Computed values

Within PET-OMat-S (machine-learned potential), HfSi3C2Ge2 (Pm, #6) is found to have a modulus of rigidity (Hill average) of 64.00 GPa and a modulus of elasticity (Hill average) of 162.3 GPa. Within PET-MAD-S 1.6 (machine-learned potential), MgHgS2 (P4/mmm, #123) is found to have a modulus of rigidity (Hill average) of 33.02 GPa, a modulus of elasticity (Hill average) of 86.36 GPa, a C11 of 126.7 GPa, a C12 of 48.31 GPa, a C13 of 53.08 GPa and a C33 of 111.0 GPa. NbZrSi2O8 (I-4m2, #119) was studied in SevenNet-l3i5 (machine-learned potential), where its modulus of rigidity (Hill average) equals 84.07 GPa, its modulus of elasticity (Hill average) equals 222.2 GPa, its C11 equals 339.4 GPa, its C12 equals 85.30 GPa, its C13 equals 151.1 GPa and its C33 equals 463.3 GPa. Within MACE-MPA-0 (machine-learned potential), HfSn2PtSe8 (C2/m, #12) is found to have a modulus of rigidity (Hill average) of 13.45 GPa, a modulus of elasticity (Hill average) of 34.48 GPa, an isotropic Poisson ratio (VRH) of 0.282, an aggregate compressional wave velocity V_P of 2.632 km s⁻¹, a polycrystalline shear wave velocity of 1.450 km s⁻¹ and a θ_D from the mean sound velocity of 160.6 K. Within PBE, TaNbC2 (P3m1, #156) is found to have a modulus of rigidity (Hill average) of 104.7 GPa, a modulus of elasticity (Hill average) of 274.8 GPa and a ΔE relative to the P-6m2 ordered structure (33% unlike pairs) of -0.625 meV/atom. Zn2SeTe (P3m1, #156) was studied in Stillinger-Weber (force field), where its modulus of rigidity (Hill average) equals 32.72 GPa, its modulus of elasticity (Hill average) equals 86.15 GPa, its C11 equals 132.3 GPa, its C12 equals 63.27 GPa, its C13 equals 49.14 GPa and its C33 equals 118.8 GPa. Within SevenNet-0 (machine-learned potential), HfNbFe4 (F-43m, #216) is found to have a modulus of rigidity (Hill average) of 51.25 GPa, a modulus of elasticity (Hill average) of 138.0 GPa, a C11 of 207.2 GPa, a C12 of 120.9 GPa, a C44 of 57.45 GPa and an isotropic Poisson ratio (VRH) of 0.346. BaGe2P2 (I4/mmm, #139) was studied in PET-MAD-S 1.6 (machine-learned potential), where its modulus of rigidity (Hill average) equals 5.89 GPa, its modulus of elasticity (Hill average) equals 16.87 GPa, its C11 equals 63.28 GPa, its C12 equals 45.16 GPa, its C13 equals 25.02 GPa and its C33 equals 61.31 GPa. MgBr2 (magnesium bromide) (P63/mmc, #194) was studied in PBEsol, where its modulus of rigidity (Hill average) equals 7.75 GPa, its modulus of elasticity (Hill average) equals 21.41 GPa, its C11 equals 32.16 GPa, its C12 equals 30.42 GPa and its C13 equals 12.02 GPa. Within SevenNet-0 (machine-learned potential), HfGeO4 (hafnium germanate) (C2/m, #12) is found to have a modulus of rigidity (Hill average) of 40.74 GPa, a modulus of elasticity (Hill average) of 111.6 GPa, an isotropic Poisson ratio (VRH) of 0.369, an aggregate compressional wave velocity V_P of 5.438 km s⁻¹, a polycrystalline shear wave velocity of 2.474 km s⁻¹ and a θ_D from the mean sound velocity of 352.2 K. SbGa4As5 (Cm, #8) was studied in GFN1-xTB (tight binding), where its modulus of rigidity (Hill average) equals 26.58 GPa, its modulus of elasticity (Hill average) equals 69.86 GPa, its isotropic Poisson ratio (VRH) equals 0.314, its aggregate compressional wave velocity V_P equals 4.250 km s⁻¹, its polycrystalline shear wave velocity equals 2.212 km s⁻¹ and its θ_D from the mean sound velocity equals 256.6 K. ZrSiC2 (P63mc, #186) was studied in PET-MAD-S 1.6+D3(BJ) (machine-learned potential), where its modulus of rigidity (Hill average) equals 71.17 GPa, its modulus of elasticity (Hill average) equals 186.1 GPa, its C11 equals 268.4 GPa, its C12 equals 88.57 GPa, its C13 equals 115.8 GPa and its C33 equals 274.4 GPa. Ga2Al2SbAs3 (Amm2, #38) was studied in PET-MAD-S 1.6+D3(BJ) (machine-learned potential), where its modulus of rigidity (Hill average) equals 36.61 GPa and its modulus of elasticity (Hill average) equals 92.44 GPa. cubic perovskite lead metastannate was studied in PBEsol, where its modulus of rigidity (Hill average) equals 89.14 GPa, its modulus of elasticity (Hill average) equals 225.0 GPa, its C11 equals 294.4 GPa, its C12 equals 89.36 GPa and its C44 equals 81.18 GPa. In2Ga3P5 (R3m) was studied in GFN1-xTB (tight binding), where its modulus of rigidity (Hill average) equals 32.90 GPa, its modulus of elasticity (Hill average) equals 85.45 GPa, its C11 equals 116.5 GPa, its C12 equals 46.96 GPa, its C13 equals 42.92 GPa and its C33 equals 139.2 GPa. AlN (aluminum nitride) (Fm-3m, #225) was studied in PET-OMat-S (machine-learned potential), where its modulus of rigidity (Hill average) equals 187.5 GPa, its modulus of elasticity (Hill average) equals 441.3 GPa, its E − E_WZ equals 178.2 meV/atom, its isotropic Poisson ratio (VRH) equals 0.177, its aggregate compressional wave velocity V_P equals 10.87 km s⁻¹ and its polycrystalline shear wave velocity equals 6.811 km s⁻¹. In the lab, AlN (P63mc) shows a shear modulus of 128 GPa (isotropic average), a Young's modulus of 320 GPa (ceramic), a Poisson's ratio of 0.24 (ceramic), a longitudinal speed of sound of 10800 m/s and a transverse speed of sound of 6.4 km/s (from the single-crystal elastic constants). Within SevenNet-0+D3(BJ) (machine-learned potential), CdHgSTe (P3m1, #156) is found to have a modulus of rigidity (Hill average) of 5.03 GPa, a modulus of elasticity (Hill average) of 14.54 GPa, a C11 of 51.98 GPa, a C12 of 40.61 GPa, a C13 of 35.69 GPa and a C33 of 63.16 GPa. FeAlO3 (R32, #155) was studied in rigid-ion Morse (force field) (remark: not the ground state), where its modulus of rigidity (Hill average) equals 126.8 GPa, its modulus of elasticity (Hill average) equals 325.9 GPa, its C11 equals 437.0 GPa, its C12 equals 177.2 GPa, its C13 equals 157.6 GPa and its C33 equals 421.1 GPa. K2S (potassium sulphide) (Fm-3m, #225) was studied in LDA, where its modulus of rigidity (Hill average) equals 11.16 GPa, its modulus of elasticity (Hill average) equals 29.27 GPa, its C11 equals 43.10 GPa, its C12 equals 17.20 GPa and its C44 equals 10.11 GPa. SiGe (Imm2, #44) was studied in PBEsol, where its modulus of rigidity (Hill average) equals 56.43 GPa, its modulus of elasticity (Hill average) equals 137.5 GPa, its isotropic Poisson ratio (VRH) equals 0.218, its Vickers hardness H_V from an empirical formula equals 8.521 GPa and its aggregate compressional wave velocity V_P equals 6.310 km s⁻¹. ZrNi3 (Pm-3m, #221) was studied in EAM (force field), where its modulus of rigidity (Hill average) equals 55.51 GPa, its modulus of elasticity (Hill average) equals 146.4 GPa, its C11 equals 177.5 GPa, its C12 equals 112.5 GPa, its C44 equals 79.45 GPa and its isotropic Poisson ratio (VRH) equals 0.318. VTiSi2 (Pmmm) was studied in MACE-MPA-0 (machine-learned potential), where its modulus of rigidity (Hill average) equals 57.94 GPa and its modulus of elasticity (Hill average) equals 154.1 GPa. Ge6SSe3Te2 (C2/m) was studied in PET-OMat-S (machine-learned potential), where its modulus of rigidity (Hill average) equals 24.78 GPa, its modulus of elasticity (Hill average) equals 57.57 GPa, its isotropic Poisson ratio (VRH) equals 0.162, its aggregate compressional wave velocity V_P equals 3.334 km s⁻¹, its polycrystalline shear wave velocity equals 2.118 km s⁻¹ and its θ_D from the mean sound velocity equals 240.2 K. Al (aluminum) (Fm-3m, #225) was studied in CHGNet 0.3.0 (machine-learned potential), where its modulus of rigidity (Hill average) equals 9.35 GPa, its modulus of elasticity (Hill average) equals 26.43 GPa, its C11 equals 60.32 GPa, its C12 equals 46.44 GPa, its C44 equals 11.41 GPa and its isotropic Poisson ratio (VRH) equals 0.414. Experimentally, it has a shear modulus of 26 GPa (fcc), a Young's modulus of 68.9 GPa (wire), a C11 of 108.2 GPa (single crystal, 293 K, isothermal), a C12 of 62 GPa (fcc), a C44 of 28.2 GPa (300 K) and a Poisson's ratio of 0.35 (293 K).